Crystal & Symmetry & System & lab value & Functional & Remark & Result \\
\hline
Sn3N4 & P31c & neutral tin vacancy defect (site 1 of 2), supercell of 28 atoms & undoped Sn3N4 (Fd-3m): band gap = 1.6 eV (powder, soft X-ray absorption and emission spectroscopy) & r2SCAN meta-GGA & - & computed widest gap near the Fermi level 0.441 eV; computed gap between filled and empty levels 0.441 eV \\
Lu4SO5 & C2 & - & - & HSE06@PBE & - & computed band gap 4.93 eV \\
HfSiTe & - & sheet, in-plane strain ε_xx = ε_yy = +0.5% & - & rev-vdW-DF2 & doubtful & work function 4.65 eV \\
GeSiCSn & R3m & - & - & GGA-PBE & - & density of states within about 0.2 eV of the Fermi level 0.048 states/eV per atom \\
Ca2N & R-3m & (11-20) surface, 3.6 Å film & - & r2SCAN+D4 & doubtful & density of states within about 0.2 eV of the Fermi level 0.298 states/eV per atom \\
bcc Fe & Im-3m & (111) surface, 10.5 Å film & - & GGA-PBEsol & - & mean distance to the nearest neighbour 2.351 Å; distance between the film's outermost nuclei 9.412 Å \\
Mg3Zn2O5 & I4/mmm & (110) face, 4.2 Å thick & - & GGA-PBE & doubtful: it includes the strain energy of another functional's geometry & surface energy 0.68 J/m² \\
TiVTe4 & P2/m & sheet, 2 layers & - & HSE06 hybrid DFT & - & largest spin moment on one atom 1.766 μB \\
WMoSe3Te & Pmn21 & sheet, 2-layer slab & - & HSEsol & doubtful & ionization potential 5.74 eV \\
Cd2SeTe & R3m & substitutional iodine impurity at the selenium site, substituted fraction x = 1/7 & - & DFT-LDA & doubtful: it includes the strain energy of another functional's geometry & substitution energy 0.51 eV \\
Ni2GeSi & Pmn21 & - & - & GGA-PBE & - & volume 13.0 Å³ per atom \\
α-cristobalite SiO2 & P41212 & (001) face, 10.3 Å thick & SiO2 (amorphous): ionisation energy = 9.4 eV & GGA-PBE & - & ionization potential 7.89 eV \\
ZrSnSe4 & C2/m & sheet, 2 layers & - & LDA (VWN) & - & density of states within about 0.2 eV of the Fermi level 0.248 states/eV per atom \\
TaVSn4S2Se10 & - & sheet & - & GGA-PBEsol & doubtful & work function 5.75 eV \\
ReTe2 & Pa-3 & (001) face, 13.1 Å thick & - & GGA-PBEsol & - & work function 4.63 eV \\
HfCoNiSi2 & I-4m2 & - & - & DFT-LDA & - & density of states within about 0.2 eV of the Fermi level 0.752 states/eV per atom; largest spin moment on one atom 0.000 μB \\
CoNiSi4 & P4/mmm & - & - & GGA-PBE & - & density of states within about 0.2 eV of the Fermi level 0.186 states/eV per atom \\
ZrTi4N5 & Immm & (001) face, 15.2 Å thick & - & GGA-PBEsol & - & work function 3.07 eV \\
HgTe & F-43m & - & formation enthalpy = -33.9 kJ/mol (298 K) & GGA-PBE & doubtful: it includes the strain energy of another functional's geometry & formation energy -0.18 eV per atom \\
Zn5S4Se & Cm & substitutional aluminum impurity at the zinc site (site 5 of 5), substituted fraction x = 1/15 & - & GGA-PBE & - & lattice constant a 6.779 Å; lattice constant b 3.914 Å; lattice constant c 16.15 Å; mean distance from the doped site to its 4 nearest neighbours 2.352 Å; change in volume per atom 1.755 % \\
Al5PAs4 & I-4 & (100) face, 8.9 Å thick & - & HSE06@PBE & - & electron affinity 4.49 eV \\
B2 MgAu & Pm-3m & (110) face, 6.9 Å thick & - & MACE-MPA-0 (machine-learned potential) & - & surface energy 0.71 J/m² \\
pyrite-type PtSb2 & - & (001) face, 9.8 Å thick & - & GGA-PBE & - & mean distance to the nearest neighbour 2.652 Å; distance between the film's outermost nuclei 8.002 Å; shortest distance between two atoms 2.641 Å \\
InSb3Se2Te4 & Pm & - & - & PBEsol+D3(BJ) & doubtful: it includes the strain energy of another functional's geometry & formation energy -0.18 eV per atom \\
Si3C2Ge & I-4m2 & (100) face, 6.5 Å thick & - & GGA-PBE & - & density of states within about 0.2 eV of the Fermi level 0.191 states/eV per atom \\
Ag2InSn & P4/mmm & substitutional aluminum impurity at the tin site, Al doping level: 12.5% & - & GGA-PBEsol & - & density of states within about 0.4 eV of the Fermi level 0.328 states/eV per atom \\
InGaS2 & P-6m2 & neutral gallium vacancy defect, 32-atom host supercell, chemical potentials taken from the elemental phases & - & DFT-LDA & doubtful: it includes the strain energy of another functional's geometry & formation energy 3.24 eV \\
NaYSe2 & R-3m & - & - & r2SCAN meta-GGA & - & computed band gap 2.29 eV \\
Li3As & P6/mmm & substitutional mercury impurity at the lithium site (2-fold site), substituted fraction x = 1/24 & - & GGA-PBE & - & lattice constant a 4.537 Å; lattice constant c 4.926 Å; mean distance from the doped site to its 2 nearest neighbours 2.725 Å; change in volume per atom -0.025 % \\
Th2Cd & I4/mcm & - & - & DFT-LDA & - & computed band gap 0.00 eV \\
In2AsO5 & P-1 & - & - & GGA-PBE & - & mean electron effective mass 0.54 electron masses \\
MoWSi4 & Cmmm & (100) face, 9.0 Å thick & - & DFT-LDA & - & work function 4.40 eV \\